Crystal	Space group	Case	Functional	Remark	Result	lab value
TiMn3Co4	Im-3m, cubic	-	GGA-PBEsol	-	density of states within about 0.4 eV of the Fermi level 0.638 states/eV per atom; spin polarisation near the Fermi level 58.26 %; largest spin moment on one atom 2.759 μB; energy of mixing from TiCo and MnCo in the Pm-3m structure -55.83 meV/atom	-
CaAu2Ge2	I4/mmm	Sb substituting for Ge, 1 in 10	vdW-DF3-opt2	-	density of states within about 0.4 eV of the Fermi level 0.309 states/eV per atom	-
Y2ZrZn3	P-3m1	-	GGA-PBEsol	-	elastic constant C33 146.5 GPa; elastic constant C44 28.60 GPa; Poisson's ratio (Hill average) 0.308; longitudinal speed of sound in a polycrystal 4.455 km/s; transverse speed of sound in a polycrystal 2.346 km/s; elastic Debye temperature 286.1 K	-
MgHg2Zn2Se5	I-4m2, tetragonal	-	HSE06 hybrid DFT	-	lattice constant a 4.194 Å; lattice constant c 29.78 Å; density 6.029 g/cm³; mean distance to the nearest neighbour 2.547 Å; shortest distance between two atoms 2.490 Å	-
RbSmSe2	R-3m, rhombohedral	-	GGA-PBEsol	-	theoretical band gap 0.00 eV	-
VNi5	Cmmm, orthorhombic	-	MEAM (force field)	doubtful: it relaxed to a cell whose proportions differ from the given one's by over 8%	lowest optical phonon at the zone centre (negative if imaginary) 123.1 cm⁻¹	-
Y6Si2SbTe3	P-1, triclinic	neutral v_{Te} (site 2 of 2), 36-atom cell, from the pure elements	DFT-LDA	doubtful: it includes the strain energy of another functional's geometry	defect formation energy 4.37 eV	-
TaNb2WCo8	P3m1, trigonal	Hf_{Nb} (next to 12 Co, 1 Nb and 3 W), 1 in 6	r2SCAN+SOC	doubtful: it includes the strain energy of another functional's geometry	substitution energy -0.39 eV	-
PtPdCu6	P4/mmm, tetragonal	-	r2SCAN meta-GGA	-	lattice constant a 3.681 Å; lattice constant c 7.351 Å	-
Ir2NiCu2Al3	Cmm2, orthorhombic	neutral Ir_{Cu}, 32-atom cell	MS-B86bl	-	density of states within about 0.4 eV of the Fermi level 0.508 states/eV per atom	-
ZrS3	P21/m, monoclinic	-	r2SCAN+D3(BJ)	-	theoretical band gap 1.45 eV	band gap = 2.0 eV (roughly, at an unstated temperature)
TaRhGe	Pnma, orthorhombic	-	r2SCAN meta-GGA	-	lattice constant a 6.436 Å; lattice constant b 3.830 Å; lattice constant c 7.430 Å; density 12.93 g/cm³; mean distance to the nearest neighbour 2.525 Å; shortest distance between two atoms 2.441 Å	-
MgCdSe2	Pmc21, orthorhombic	neutral v_{Se} (site 2 of 2), 32-atom cell	r2SCAN meta-GGA	-	theoretical widest gap near the Fermi level 2.236 eV; theoretical gap between filled and empty levels 2.236 eV	-
Sc2CrH6	Fm-3m, cubic	(111) face, 7.5 Å film	HLE16	-	ionization potential 3.85 eV	-
La2NiAu3Ge4	P-4m2, tetragonal	neutral v_{Ge} (site 1 of 3), 30-atom cell, from the pure elements	GGA-PBEsol	-	defect formation energy 0.73 eV	-
Cs3AuGe4	Pmmn, orthorhombic	(100) face, 7.1 Å film	HISS	doubtful: it includes the strain energy of another functional's geometry	surface energy 0.23 J/m²	-
Ni2AgSn	Ama2, orthorhombic	-	GGA-PBEsol	-	bulk modulus 153 GPa	-
MoNi8	I4/mmm	(100) surface, 3.7 Å film	HISS	doubtful: it includes the strain energy of another functional's geometry	surface energy 0.87 J/m²	-
AgCl4	C2/m	-	r2SCAN+D3(BJ)	-	lattice constant a 7.065 Å; lattice constant c 6.276 Å; density 3.003 g/cm³; mean distance to the nearest neighbour 2.250 Å; β of the conventional cell 106.9 °; mean distance from Ag to its 4 nearest neighbours 2.434 Å	-
In3Ga3SSe5	Cm, monoclinic	sheet, 2 layers	DFT-LDA	-	ionization potential 5.70 eV	-
CoPt4Zn	P4/mmm, tetragonal	(110) face, 7.7 Å film	GGA-PBEsol	-	net moment 0.45 μB per atom	-
CoAg	P3m1, trigonal	(11-20) face, 4.0 Å film	MACE-MPA-0 (machine-learned potential)	-	surface energy 1.28 J/m²	-
Co2N	Pnnm, orthorhombic	-	GGA-PBEsol	-	energy of formation -0.06 eV per atom	-
Fe4Al3	I4/mmm	(001) surface, 9.8 Å film	r2SCAN meta-GGA	-	mean distance to the nearest neighbour 2.506 Å; distance between the film's outermost nuclei 7.914 Å; shortest distance between two atoms 2.498 Å	-